Calculated properties

When wurtzite-stannite Cu2ZnSiS4 is calculated with r²SCANh, the volume is 18.0 Å³/atom. Measurements on it find a volume of 18.26 Å³/atom (296 K, diffraction). We ran r2SCAN on pyrochlore Mn2In2O7(211) surface and found that its E_ads (NH3, metal/metalloid ion site) is -1.56 eV. We ran DD-r²SCANH with spin-orbit coupling on Cu2MgIn2S5 (Cm, #8) and found that its calculated band gap Eg is 1.32 eV. When AgIn3Sb2Te2(001) surface (P-4m2, #115) is calculated with r²SCAN+rVV10, the specific surface energy is 0.29 J m⁻². When GdOs2Al2B (P4/mmm) is calculated with r2SCAN, the incompressibility is 169 GPa. We ran r2SCAN on scheelite-type CsTcO4 (I41/a) and found that its calculated band gap Eg is 4.00 eV. We ran HSE06 on SiO2 (C2/m, #12) and found that its calculated band gap Eg is 7.35 eV. As measured, SiO2 (quartz, P3121) has a band gap of 9.0 eV (approximate). When Gd3ScMo6O24 (P1, #1) is calculated with r2SCAN, the volume is 13.4 Å³/atom. We ran PBEsol on L12 TaRh3(110) surface (Pm-3m, #221) and found that its specific surface energy is 3.09 J m⁻². We ran r²SCAN+rVV10 on ScZr2Sb (Cmcm) and found that its elongation of the Wulff shape is 1.01, its flatness of the Wulff construction is 1.36, its percentage of total facet area from the dominant form in the equilibrium morphology is 40 %, its area-averaged γ of the equilibrium crystal shape (ECS) is 1.428 J m⁻², its E_form (5 nm NP) is -0.370 eV/atom and its ECS sphericity is 0.91. When Nb6IrAu (Pm-3, #200) is calculated with r2SCAN, the magnetization M is 0.00 μB per atom. When In18TiMo2O36 (P1, #1) is calculated with r2SCAN, the heat of formation is -1.86 eV/atom. We ran r2SCAN on a neutral N-site vacancy in Mg4HfN4 (Cmcm, #63) (N-rich) and found that its formation energy is 4.12 eV. We ran r2SCAN on LiHoSe2(10-14) surface (R-3m, #166) and found that its r2SCAN molecular adsorption energy of H2 is -0.15 eV. When HgCdTe2 (R3m) is calculated with HSE06, the calculated band gap Eg is 0.59 eV. We ran r2SCAN on Ti3Al2O (P4_132, #213) and found that its heat of formation is -1.28 eV/atom. When Nb3Ni3Ga2 (Cmcm, #63) is calculated with r2SCAN, the shear elastic modulus is 54 GPa and the elastic modulus is 147 GPa. When an isolated Au solute atom in TaNb8 (I4/mmm, #139) is calculated with r2SCAN, the dilute heat of solution of Au is -0.79 eV, the dissolution energy of gold at saturation is 0.10 eV and the change in crystal volume on incorporating a single gold impurity is -2.3 Å3. We ran r²SCAN+rVV10 on V5Te4 (C2/m, #12) and found that its incompressibility is 54 GPa. We ran derived from HSE06, and from the study of self-trapping (r²SCAN, with the carrier's self-interaction removed), with any spin-orbit correction on Ba2CuO2Br (R-3m, #166) and found that its calculated Eg (incl. any SOC shift) − STH level depth is 2.75 eV. When Ga on Ge's site in pyrite-type GeN2 (Pa-3) is calculated with derived from HSE06 and from a hydrogen-like model (on r²SCAN's band mass), the energy distance of the dopant acceptor level from the valence or conduction band edge, whichever is closer is 0.05 eV. We ran RPBE on Mn3Co3Ga2(001) surface (Pmmm, #47) and found that its adsorption energy of intact N2 (RPBE) is -0.55 eV. We ran r²SCAN+rVV10 on the (10-13) surface of BiInTe (P-3m1) and found that its specific surface energy is 0.53 J m⁻². When scheelite ThGeO4 is calculated with r²SCAN+rVV10, the heat of formation is -3.08 eV/atom. When SmMgIn (P-62m, #189) is calculated with r2SCAN, the E_form of the lowest-energy stoichiometric antisite pair is 0.75 eV. We ran r2SCAN on Hg4SeS3 (P3_121, #152) and found that its heat of formation is -0.24 eV/atom. We ran r²SCAN+rVV10 on BaSrO2(10-14) surface (R-3m, #166) and found that its specific surface energy is 0.61 J m⁻². We ran r2SCAN on an isolated Sr solute atom in Zr4AlC3 (P6_3/mmc, #194) and found that its dilute heat of solution of Sr is 1.41 eV, its dissolution energy of strontium at saturation is 1.41 eV and its change in crystal volume on incorporating a single strontium impurity is 8.3 Å3. When Rh2O3(II)-type Ga2O3 is calculated with HSE06, the magnetization M is 0.00 μB per atom. We ran evGW0 from r²SCAN on Na4Ge2Si3O12 (R-3c, #167) and found that its evGW0 direct band gap is 7.56 eV. We ran r2SCAN on W2Mo (Fmmm, #69) and found that its volume is 15.8 Å³/atom. We ran r2SCAN on AlWCl8(110) surface (Cmcm, #63) and found that its specific surface energy is 0.03 J m⁻².